Simulation summary

compound & symmetry & case & functional & remark & result & lab value \\
\hline
CsKH$_4$SO$_5$ & No. 8 & - & PBE & - & mean distance from the K site to its 4 nearest neighbours 2.747 Å & - \\
Cs$_2$PbSnI$_6$ & No. 123 & - & PBEsol+D3(BJ) & doubtful: it includes the strain energy of another functional's geometry & energy of formation -1.40 eV per atom & - \\
CdHgI4 & P-4m2 & -2.25% biaxial strain in the (001) plane & PBE+D3(BJ) & - & lattice constant a 4.301 Å; lattice constant c 12.85 Å; density 5.730 g/cm³; mean distance to the nearest neighbour 2.819 Å; shortest distance from Hg to its first shell of neighbours 2.829 Å; longest distance from Hg to its first shell of neighbours 2.829 Å & - \\
Ge$_2$Y$_2$Te$_5$ & No. 164 & -0.5% uniaxial strain parallel to [1$\bar{1}$00] & rev-vdW-DF2 & - & hole mass (harmonic mean over directions) 0.462 m_e; energy relative to the unstrained cell 0.143 meV/atom; uniaxial stress, positive in tension -0.289 GPa & - \\
ordered Ba$_{0.5}$Sr$_{0.5}$TiO$_3$ & No. 8 & +5.4% [100]/[010] shear strain & rigid-ion Morse (force field) & doubtful & energy relative to the unstrained cell 6.169 meV/atom; shear stress 2.963 GPa & - \\
ordered Sc$_{0.5}$Al$_{0.5}$N & No. 123 & -1.6% (110) biaxial strain & r2SCAN & without LO-TO splitting & top optical phonon 691 cm⁻¹ & - \\
LiMn$_2$S$_4$ & No. 227 & -2.25% uniaxial strain parallel to [110] & AM05 & - & volume 16.3 Å³ per atom & - \\
TaRuCo$_2$ & No. 123 & +3% [001]/[110] shear strain & LAK & - & density of states within about 0.2 eV of the Fermi level 0.844 states/eV per atom; mean Fermi velocity 3.369 10⁵ m/s; energy relative to the unstrained cell 6.432 meV/atom; shear stress 5.207 GPa & - \\
Ca$_3$Ru$_2$O$_7$ & No. 139 & - & PBEsol & doubtful & net moment 0.31 μB per atom & - \\
ordered In$_{0.75}$Ga$_{0.25}$Te$_{0.5}$Se$_{0.5}$ & No. 156 & +1.6% (0001) biaxial strain & PBE+D3(BJ) & - & volume 31.3 Å³ per atom & - \\
CuSO$_3$ & No. 11 & - & PBE+D3(BJ) & - & energy of formation -0.55 eV per atom & - \\
LiCdFeF$_6$ & No. 163 & - & PBE+U & - & calculated gap between filled and empty bands at the mesh's k-points, which can be wider than the band gap (0 if under 0.1 eV) 4.00 eV & - \\
ordered Ge$_{0.125}$Si$_{0.875}$ & No. 8 & 1.5 GPa & GFN1-xTB (tight binding) & without LO-TO splitting & top optical phonon 456 cm⁻¹ & - \\
hcp Al & No. 194 & - & PET-OMAD-S (machine-learned potential) & - & bulk modulus 78 GPa & Al (Fm-3m): bulk modulus = 75.5 GPa (293 K, 99.99% purity) \\
RuCo$_2$Si$_6$ & No. 164 & - & LDA & without LO-TO splitting & top optical phonon 393 cm⁻¹ & - \\
SnZrSe2Te2 & - & sheet & r2SCAN & doubtful & density of states within about 0.2 eV of the Fermi level 0.156 states/eV per atom & - \\
Ba2TiTaO6 & P4/mmm & +1% biaxial strain in the (001) plane & PBE & - & lattice constant a 4.120 Å; lattice constant c 8.128 Å; density 7.215 g/cm³; mean distance to the nearest neighbour 2.196 Å; shortest distance from Ta to its first shell of neighbours 2.008 Å; longest distance from Ta to its first shell of neighbours 2.060 Å & - \\
As$_2$Se$_3$ & No. 14 & - & PBE+D3(BJ) & - & lattice constant a 4.074 Å; lattice constant b 9.704 Å; lattice constant c 12.82 Å; density 5.330 g/cm³; mean distance to the nearest neighbour 2.441 Å; β of the conventional cell 108.0 ° & a = 4.284 Å (X-ray diffraction, on the paper's own axes), density = 4.85 g/cm³ (monoclinic, single crystal, 293 K) \\
Al13Os4 & C2/m & - & PBE & - & lattice constant a 17.72 Å; lattice constant b 4.241 Å; lattice constant c 7.814 Å; density 6.983 g/cm³; mean distance to the nearest neighbour 2.563 Å; β of the conventional cell 115.8 ° & - \\
MgFe$_3$Hg$_3$O$_8$ & No. 12 & - & PBE+U & - & net moment 0.32 μB per atom & - \\
AgCu$_5$Sn$_2$ & No. 6 & +1% (010) biaxial strain & PBEsol & - & longest distance from Ag to its first shell of neighbours 2.987 Å; strain normal to the (010) plane -1.108 % & - \\
ordered MoS$_{0.5}$Se$_{1.5}$ & No. 187 & - & r2SCAN+rVV10 & - & volume 20.0 Å³ per atom & - \\
AlSbO4 & P3121 & -1.5% biaxial strain in the (0001) plane & PET-OMAD-S (machine-learned potential) & - & volume 15.1 Å³ per atom & - \\
ordered In$_{0.375}$Ga$_{0.375}$Al$_{0.25}$N & No. 8 & -1.5% (100) biaxial strain & GFN1-xTB (tight binding) & - & energy relative to the unstrained cell 3.498 meV/atom; mean in-plane stress, positive in tension -2.668 GPa & - \\
SbNbS$_4$ & No. 65 & - & PET-OMAD-S (machine-learned potential) & - & lowest optical phonon at the zone centre (negative if imaginary) -124.4 cm⁻¹ & - \\
ordered AlP$_{0.875}$As$_{0.125}$ & No. 160 & -0.75% (0001) biaxial strain & PBE & - & hole mass (harmonic mean over directions) 0.400 m_e; energy relative to the unstrained cell 1.403 meV/atom; mean in-plane stress, positive in tension -1.381 GPa & - \\
ordered Ta$_{0.5}$Nb$_{0.5}$SSe & - & two-dimensional structure & LDA & - & lattice constant a 3.351 Å; lattice constant b 5.805 Å; mean distance to the nearest neighbour 2.486 Å; height between the outermost atoms 3.403 Å; shortest distance from Se to its first shell of neighbours 2.571 Å; longest distance from Se to its first shell of neighbours 2.579 Å & - \\
high quartz (SiO$_2$) & - & - & LDA & - & calculated band gap 5.50 eV & SiO2 (phase not stated): band gap = 8.95 eV \\
NbMo3Si3Ge & Pm & - & PET-OMat-S (machine-learned potential) & - & energy of formation -0.24 eV per atom & - \\
ordered W$_{0.5}$Mo$_{0.5}$B$_2$ & No. 166 & - & PET-OMAD-S (machine-learned potential) & - & lowest optical phonon at the zone centre (negative if imaginary) 103.3 cm⁻¹ & - \\
rocksalt AlAs & No. 225 & - & PW91 & - & volume 18.9 Å³ per atom & AlAs (F-43m): volume = 22.67 Å³/atom (diffraction) \\
Li2MgCo & P-42m & - & PBE & - & lattice constant a 5.923 Å; lattice constant c 7.014 Å & - \\